{"formula": "MnSb2F12", "case": "sheet, -0.75% uniaxial strain in its plane, at right angles to a shortest lattice vector", "xc": "r2SCAN+rVV10", "largest local spin magnetic moment μ_spin [μ_B]": 4.253}
{"formula": "CuZrWO6", "sg": "#102", "case": "(110)-plane biaxial strain: +1%", "xc": "PBEsol", "largest local spin magnetic moment μ_spin [μ_B]": 0.630, "avg. in-plane stress (+ = tension) [GPa]": 3.316}
{"formula": "Mn3GaP", "sg": "#221", "xc": "HSE03", "remark": "not the ground state", "largest local spin magnetic moment μ_spin [μ_B]": 3.646}
{"formula": "perovskite KNiF3", "sg": "#221", "xc": "PBEsol", "largest local spin magnetic moment μ_spin [μ_B]": 1.500, "experiment": "ordered moment 1.9 μB (perovskite, for Ni, neutron diffraction)"}
{"formula": "Mn3SSe2", "sg": "#12", "case": "(010)-plane biaxial strain: +4.5%", "xc": "PBE", "largest local spin magnetic moment μ_spin [μ_B]": 4.158}
{"formula": "Ba2CoP2O8", "sg": "#12", "xc": "PBE+U", "largest local spin magnetic moment μ_spin [μ_B]": 2.720}
{"formula": "SnReTe4", "sg": "P-6m2", "case": "at 3 GPa", "xc": "HSEsol", "largest local spin magnetic moment μ_spin [μ_B]": 0.682}
{"formula": "hcp Ni", "sg": "#194", "case": "AFM stacking of FM (0001) layers", "xc": "revTPSS", "largest local spin magnetic moment μ_spin [μ_B]": 0.306, "experiment": "Ni (Fm-3m): ordered moment 0.62 μB (for Ni, neutron scattering)"}
{"formula": "LiV2O2F3", "sg": "Cc", "xc": "PBE+U", "largest local spin magnetic moment μ_spin [μ_B]": 1.950}
{"formula": "Ni3BAs", "sg": "#63", "xc": "PBE", "largest local spin magnetic moment μ_spin [μ_B]": 0.000}
{"formula": "InV4AlO8", "sg": "#12", "xc": "PBE+U", "largest local spin magnetic moment μ_spin [μ_B]": 2.410}
{"formula": "Sr2VGe2O8", "sg": "#100", "xc": "r²SCAN", "largest local spin magnetic moment μ_spin [μ_B]": 1.020}
{"formula": "Mn3NiF8", "sg": "#111", "xc": "r²SCAN", "largest local spin magnetic moment μ_spin [μ_B]": 4.622}
{"formula": "CuMnAsO4", "sg": "#62", "xc": "PBE+U", "largest local spin magnetic moment μ_spin [μ_B]": 4.630}
{"formula": "RbFe2P6O18", "sg": "#2", "xc": "r²SCAN", "largest local spin magnetic moment μ_spin [μ_B]": 4.140}
{"formula": "MnCu2SiO5", "sg": "#129", "xc": "r²SCAN", "largest local spin magnetic moment μ_spin [μ_B]": 4.150}
{"formula": "La2FeAlO6", "sg": "P4/mmm", "xc": "PBEsol", "remark": "doubtful", "largest local spin magnetic moment μ_spin [μ_B]": 2.068}
{"formula": "CoZnIrO4", "sg": "#91", "xc": "PBE+U", "largest local spin magnetic moment μ_spin [μ_B]": 2.630}
{"formula": "Tl2MnGeTe4", "sg": "#121", "case": "(001)-plane biaxial strain: +2.4%", "xc": "PBEsol", "largest local spin magnetic moment μ_spin [μ_B]": 3.948, "strain energy Es [meV per atom]": 3.479, "avg. in-plane stress (+ = tension) [GPa]": 0.893}
{"formula": "Cs2Ti6V2O17", "sg": "#12", "xc": "PBE+U", "largest local spin magnetic moment μ_spin [μ_B]": 1.050}
{"formula": "Cs2RbCrF6", "sg": "#225", "xc": "PBE+U", "largest local spin magnetic moment μ_spin [μ_B]": 2.910}
{"formula": "BaSrFeBiO6", "sg": "#216", "xc": "PBEsol", "remark": "not the ground state", "largest local spin magnetic moment μ_spin [μ_B]": 2.307}
{"formula": "Mg5CuO6", "sg": "#12", "xc": "PBE", "largest local spin magnetic moment μ_spin [μ_B]": 0.595}
{"formula": "NaTiNb2O6", "sg": "#123", "xc": "PBE", "largest local spin magnetic moment μ_spin [μ_B]": 1.665}
{"formula": "VMnNiGa", "sg": "#215", "xc": "PBE", "largest local spin magnetic moment μ_spin [μ_B]": 0.000}
{"formula": "MnPS3", "sg": "#12", "xc": "LDA", "largest local spin magnetic moment μ_spin [μ_B]": 3.993, "experiment": "ordered moment 4.43 μB (monoclinic layered, antiferromagnetic, for Mn, neutron powder diffraction)"}
{"formula": "LiCrF5", "sg": "#14", "xc": "r²SCAN", "largest local spin magnetic moment μ_spin [μ_B]": 1.950}
{"formula": "Mg4MnRh", "sg": "#180", "xc": "PBE", "largest local spin magnetic moment μ_spin [μ_B]": 3.650}
{"formula": "TaNbCo4", "sg": "#187", "case": "AFM stacking of FM (11-20) layers", "xc": "PBEsol", "remark": "doubtful", "largest local spin magnetic moment μ_spin [μ_B]": 0.228}
{"formula": "Ba2YV3O8", "sg": "#65", "xc": "r²SCAN", "largest local spin magnetic moment μ_spin [μ_B]": 1.850}
{"formula": "MgCoF4", "sg": "#65", "xc": "PBE+U", "largest local spin magnetic moment μ_spin [μ_B]": 2.708}
{"formula": "Ag2CrSnO5", "sg": "#1", "xc": "r²SCAN", "largest local spin magnetic moment μ_spin [μ_B]": 2.050}